First-principles data

Compound	Space group	Case	measured	Method	Remark	Bulk modulus [GPa]
PdPtNi2	P2/m, monoclinic	-	-	SevenNet-0 (machine-learned potential)	-	200
CoPt3Si4	Pm, monoclinic	-	-	PET-OMat-S (machine-learned potential)	-	181
AgPtCu6	P-6m2	-	-	MACE-MPA-0 (machine-learned potential)	-	137
VNbC2	P-6m2, hexagonal	-	-	SevenNet-l3i5 (machine-learned potential)	-	245
Mg2Sb	Fm-3m	on the lattice of Mg2Pb	-	SevenNet-0 (machine-learned potential)	-	34
Ru7Si4	P-6m2	-	-	MACE-MPA-0 (machine-learned potential)	-	252
ordered In0.5Ga0.5S	P6_3mc, hexagonal	-	-	PET-MAD-S 1.6+D3(BJ) (machine-learned potential)	-	35
IrAl	Pm-3m	on the lattice of NiAl	-	CHGNet 0.3.0 (machine-learned potential)	-	478
SnZnPF	P4/mmm	-	-	r2SCAN meta-GGA	-	53
face-centered cubic Rh	-	-	bulk modulus 270.5 GPa (fcc)	DFT (PBE)	-	258
YScAlN3	P3m1, trigonal	-	-	PET-OMat-S (machine-learned potential)	-	186
PbGe2SiO8	Cmm2, orthorhombic	-	-	PET-OMAD-S (machine-learned potential)	-	210
LuHg	Pm-3m, cubic	constrained to the LuAu lattice	-	vdW-DF-cx	-	134
ordered CuIn0.5Ga0.5O2	P2/m, monoclinic	-	-	r²SCAN+D4	-	157
InGa2Al3Sb6	Cm	-	-	SevenNet-l3i5 (machine-learned potential)	-	38
cubic HfO2	Fm-3m	-	HfO2 (PbCl2 type, Pnma): bulk modulus 340 GPa	DFT (PBEsol)	-	272
TiWSi4	F222, orthorhombic	-	-	PET-MAD-S 1.6 (machine-learned potential)	-	172
rock-salt ZnO	Fm-3m, cubic	-	bulk modulus 202.5 GPa (powder, 300 K, high-pressure X-ray diffraction)	DFT-LDA	doubtful	208
ReSSe	R3m, rhombohedral	-	-	optB88-vdW	-	42
PtCuAl2	Cm, monoclinic	-	-	SevenNet-0 (machine-learned potential)	-	136
NaBi3	Pm-3m, cubic	-	-	MACE-MPA-0 (machine-learned potential)	-	42
rock-salt InSb	-	-	InSb (zincblende, F-43m): bulk modulus 47 GPa	DFT-LDA	-	60
Sr2CuTl2O6	Cmce, orthorhombic	-	-	MACE-MPA-0 (machine-learned potential)	-	71
rock-salt ScN	Fm-3m	-	bulk modulus 221 GPa (powder, synchrotron XRD in a diamond anvil cell to 53.9 GPa)	DFT (PBE)	-	200
ordered Ba0.5Sr0.5Sn0.75Si1.25	Cm, monoclinic	-	-	MACE-MPA-0 (machine-learned potential)	-	45
Sc6GaN7	R-3m, rhombohedral	-	-	PET-OMAD-S (machine-learned potential)	-	192
PtIrSi	F-43m, cubic	-	-	DFT (PBEsol)	-	260
CdSnSTe	R3m, rhombohedral	-	-	PET-OMat-S (machine-learned potential)	-	23
Mo2VN3	Cmc2_1, orthorhombic	-	-	MACE-MPA-0 (machine-learned potential)	-	346
CdSnO3	R32, rhombohedral	-	CdSnO3 (phase not stated): bulk modulus 185 GPa	SevenNet-l3i5+D3(BJ) (machine-learned potential)	-	145
NbP	I41md	-	bulk modulus 207 GPa (synchrotron XRD in a diamond anvil cell)	SevenNet-l3i5 (machine-learned potential)	-	193
TaVN2	Imm2, orthorhombic	-	-	DFT (PBE)	-	326